Within r2SCAN with independent particles and HSE06's gap, the tin tantalum oxide Sn2Ta2O7 (space group I41md) is found to have an electronic contribution to the relative permittivity at the independent-particle level of 5.82, a spread in the absorption edge across light polarizations of 0.01 eV, a maximum theoretical power conversion efficiency (PCE) of a solar absorber layer 500 nm thick of 7.4 % and an abs. coeff. (589 nm) of 0.00 per μm.

Within r2SCAN+rVV10 with independent particles and HSE06's gap, CsBr2F (space group P4/mmm) is found to have an electronic contribution to the relative permittivity at the independent-particle level of 3.44, a spread in the absorption edge across light polarizations of 1.07 eV and a maximum theoretical power conversion efficiency (PCE) of a solar absorber layer 500 nm thick of 0.2 %.

Within r2SCAN with independent particles and r2SCAN's gap, SrMgSi (space group Pnma) is found to have an electronic contribution to the relative permittivity at the independent-particle level of 16.61 and a spread in the absorption edge across light polarizations of 0.76 eV.

Within an independent-particle absorption spectrum (r2SCAN+D4, shifted to HSE06's gap), SbSeBr (antimony selenobromide) (space group Pnma) is found to have an electronic contribution to the relative permittivity at the independent-particle level of 8.66, an independent-particle birefringence Δn in the long-wavelength limit of 0.407, a static refractive index in the independent-particle approximation of 2.94 and a calculated absorption onset offset E_onset − E_g of 0.35 eV.

SrGeTeS (space group Pmn21) was studied in an independent-particle absorption spectrum (r2SCAN, shifted to HSE06's gap), where its electronic contribution to the relative permittivity at the independent-particle level equals 13.90, its independent-particle birefringence Δn in the long-wavelength limit equals 1.167, its static refractive index in the independent-particle approximation equals 3.73, its spread in the absorption edge across light polarizations equals 0.32 eV and its calculated absorption onset offset E_onset − E_g equals 0.03 eV.

Within r2SCAN with independent particles and HSE06's gap, Ca3Al2N4 (space group P21/c) is found to have an electronic contribution to the relative permittivity at the independent-particle level of 4.84, an Abbe number of 17.4, a spread in the absorption edge across light polarizations of 0.24 eV and an abs. coeff. (589 nm) of 0.00 per μm.

Within r2SCAN+rVV10 with independent particles and r2SCAN+rVV10's gap, CsGeBr3 (cesium germanium bromide) (space group P4mm) is found to have an electronic contribution to the relative permittivity at the independent-particle level of 6.85 and a spread in the absorption edge across light polarizations of 0.30 eV.

BaHgTeS (space group Cmc21) was studied in r2SCAN with independent particles and vdW-DF-cx's gap, where its electronic contribution to the relative permittivity at the independent-particle level equals 9.49 and its spread in the absorption edge across light polarizations equals 0.59 eV.

Within r2SCAN+D4 with independent particles and r2SCAN+D4's gap, Lu2C3Cl2 (space group I4/mmm) is found to have an electronic contribution to the relative permittivity at the independent-particle level of 5.94 and a spread in the absorption edge across light polarizations of 0.42 eV.

TlAuCl4 (thallium tetrachloroaurate) (space group C2/c) (gap: HSE06, wavelength: 589, thickness: 500) was studied in r2SCAN+rVV10 with independent particles and HSE06's gap, where its electronic contribution to the relative permittivity at the independent-particle level equals 4.51.

Within r2SCAN+rVV10 with independent particles and HSE06's gap, GaAl2AsSe3 (space group Cm) is found to have an electronic contribution to the relative permittivity at the independent-particle level of 6.62, a spread in the absorption edge across light polarizations of 1.04 eV, a maximum theoretical power conversion efficiency (PCE) of a solar absorber layer 500 nm thick of 12.7 % and an abs. coeff. (589 nm) of 0.50 per μm.

Within r2SCAN with independent particles and r2SCAN's gap, cubic perovskite CsCdF3 (space group Pm-3m) (gap: own, wavelength: 589, thickness: 500) is found to have an electronic contribution to the relative permittivity at the independent-particle level of 2.61.

the indium aluminum selenide InAlSe2 (space group R3m) was studied in r2SCAN+rVV10 with independent particles and r2SCAN+rVV10's gap, where its electronic contribution to the relative permittivity at the independent-particle level equals 7.21 and its spread in the absorption edge across light polarizations equals 0.73 eV.

Na4Sn4(C2O4)3F6 (space group P-1) was studied in r2SCAN with independent particles and HSE06's gap, where its electronic contribution to the relative permittivity at the independent-particle level equals 3.15, its Abbe number equals 18.6, its spread in the absorption edge across light polarizations equals 0.50 eV and its abs. coeff. (589 nm) equals 0.00 per μm.

GaSbO4 (gallium antimonate) (space group Cmmm) (gap: HSE06, wavelength: 589, thickness: 500) was studied in r2SCAN with independent particles and HSE06's gap, where its electronic contribution to the relative permittivity at the independent-particle level equals 3.76.

Within an independent-particle absorption spectrum (r2SCAN, shifted to HSE06's gap), the cesium beryllium arsenide Cs4BeAs2 (space group R-3m) is found to have an electronic contribution to the relative permittivity at the independent-particle level of 4.99, a spread in the absorption edge across light polarizations of 0.03 eV and a calculated absorption onset offset E_onset − E_g of 0.63 eV.

CuPt-type InGaP2 was studied in an independent-particle absorption spectrum (r2SCAN, shifted to HSE06's gap), where its electronic contribution to the relative permittivity at the independent-particle level equals 9.09, its independent-particle birefringence Δn in the long-wavelength limit equals 0.017, its static refractive index in the independent-particle approximation equals 3.02, its spread in the absorption edge across light polarizations equals 0.18 eV and its calculated absorption onset offset E_onset − E_g equals 0.17 eV.

Within r2SCAN with independent particles and HSE06's gap, R-niobium pentoxide (space group C2/m) is found to have an electronic contribution to the relative permittivity at the independent-particle level of 4.49, an Abbe number of 25.1, a spread in the absorption edge across light polarizations of 0.27 eV and an abs. coeff. (589 nm) of 0.00 per μm.

Within r2SCAN with independent particles and HSE06's gap, AcTeBr (space group P21/c) is found to have an electronic contribution to the relative permittivity at the independent-particle level of 5.14, an Abbe number of 9.7, a spread in the absorption edge across light polarizations of 0.57 eV, a maximum theoretical power conversion efficiency (PCE) of a solar absorber layer 500 nm thick of 5.2 % and an abs. coeff. (589 nm) of 0.00 per μm.

AsTeI (space group P21/m) (gap: HSE06, wavelength: 589, thickness: 500) was studied in r2SCAN+D4 with independent particles and HSE06's gap, where its electronic contribution to the relative permittivity at the independent-particle level equals 13.61.

demicheleite-(Cl) (bismuth sulfochloride) was studied in r2SCAN+rVV10 with independent particles and r2SCAN+rVV10's gap, where its electronic contribution to the relative permittivity at the independent-particle level equals 7.67 and its spread in the absorption edge across light polarizations equals 0.29 eV.

Within r2SCAN+rVV10 with independent particles and HSE06's gap, the sodium niobium telluride NaNbTe2 (space group P63/mmc) (gap: HSE06, wavelength: 1064, thickness: 500) is found to have an electronic contribution to the relative permittivity at the independent-particle level of 13.38.

Within r2SCAN+D4 with independent particles and r2SCAN+D4's gap, Ge2Sb2Te5 (GST) (space group Cm) is found to have an electronic contribution to the relative permittivity at the independent-particle level of 35.84 and a spread in the absorption edge across light polarizations of 0.23 eV. In the lab, Ge2Sb2Te5 (alloy, Fm-3m) shows an electronic permittivity of 37.1 (film, FTIR reflectance and ellipsometry).

the sodium hafnium arsenide Na5HfAs3 (space group P21/c) was studied in an independent-particle absorption spectrum (r2SCAN, shifted to HSE06's gap), where its electronic contribution to the relative permittivity at the independent-particle level equals 6.75, its independent-particle birefringence Δn in the long-wavelength limit equals 0.039, its static refractive index in the independent-particle approximation equals 2.60, its spread in the absorption edge across light polarizations equals 0.81 eV and its calculated absorption onset offset E_onset − E_g equals 0.20 eV.

Within r2SCAN+rVV10 with independent particles and HSE06's gap, β-AgI (space group P63mc) is found to have an electronic contribution to the relative permittivity at the independent-particle level of 4.59, a spread in the absorption edge across light polarizations of 0.06 eV, a maximum theoretical power conversion efficiency (PCE) of a solar absorber layer 500 nm thick of 11.0 % and an abs. coeff. (589 nm) of 0.00 per μm. In the lab, AgI (P63mc) shows an electronic permittivity of 4.2 (β (wurtzite)).

Tc3O8F5 (space group P-1) was studied in r2SCAN+rVV10 with independent particles and HSE06's gap, where its electronic contribution to the relative permittivity at the independent-particle level equals 4.96, its Abbe number equals 12.5, its spread in the absorption edge across light polarizations equals 0.15 eV, its maximum theoretical power conversion efficiency (PCE) of a solar absorber layer 500 nm thick equals 0.8 % and its abs. coeff. (589 nm) equals 0.00 per μm.

Within r2SCAN+rVV10 with independent particles and HSE06's gap, CuGaGeTe4 (space group I-4) is found to have an electronic contribution to the relative permittivity at the independent-particle level of 11.49, a spread in the absorption edge across light polarizations of 0.04 eV and an abs. coeff. (589 nm) of 26.64 per μm.

the potassium mercury arsenide K4HgAs2 (space group R-3m) was studied in r2SCAN+rVV10 with independent particles and r2SCAN+rVV10's gap, where its electronic contribution to the relative permittivity at the independent-particle level equals 5.98 and its spread in the absorption edge across light polarizations equals 0.13 eV.